| Formula | Symmetry | Case | experimental value | Method | Remark | Result |
|---|---|---|---|---|---|---|
| orthorhombic CrTiO2Br2 | Pmm2, #25 | - | - | HSEsol | - | largest spin moment on one atom 2.589 μB |
| RbH8InN4 | P4/n | - | - | HSE06@PBE | - | calculated smallest direct gap 4.013 eV |
| orthorhombic Ti2ZrSrBa2O9 | Cmmm, #65 | - | - | DFT-PBE | - | calculated smallest direct gap 2.184 eV |
| hexagonal-diamond Ge | P63/mmc | +2.4% biaxial strain in the (10-10) plane | unstrained Ge (Fd-3m): volume = 22.63 Å³/atom (diffraction) | DFT-r2SCAN | - | volume 23.7 Å³ per atom |
| PtTiN2 | R-3m | - | - | DFT-PBE | - | density of states within about 0.2 eV of the Fermi level 0.628 states/eV per atom; mean Fermi velocity 3.809 10⁵ m/s |
| orthorhombic lead zirconium titanium oxide Pb2ZrTiO6 | Amm2, #38 | ε_[010] = +2%, uniaxial | - | DFT (LDA) | - | mean electron mass 0.31 electron masses |
| tetragonal cesium lithium tin nitride CsLiSnN2 | P-4m2, #115 | - | - | DFT-PBEsol | doubtful | hole mass (harmonic mean over directions) 1.510 m_e |
| Sr2ZrTiO6 | Fm-3m | - | - | LAK | - | hole mass (harmonic mean over directions) 1.264 m_e |
| monoclinic yttrium scandium gallium nitride YScGa2N4 | Cm, #8 | pressurized to 9 GPa | - | DFT-PBEsol | - | calculated smallest direct gap 1.419 eV |
| Fe8PtNi3 | P-3m1 | - | - | AM05 | - | density of states within about 0.4 eV of the Fermi level 1.127 states/eV per atom; spin polarisation near the Fermi level -46.39 %; largest spin moment on one atom 2.648 μB |
| tetragonal tin lead oxide SnPbO2 | P4/nmm, #129 | - | - | LAK | - | hole mass (harmonic mean over directions) 1.687 m_e |
| rhombohedral lead titanium antimonide PbTiSb2 | R3m, #160 | - | - | DFT-PBE | - | energy of formation 0.13 eV per atom |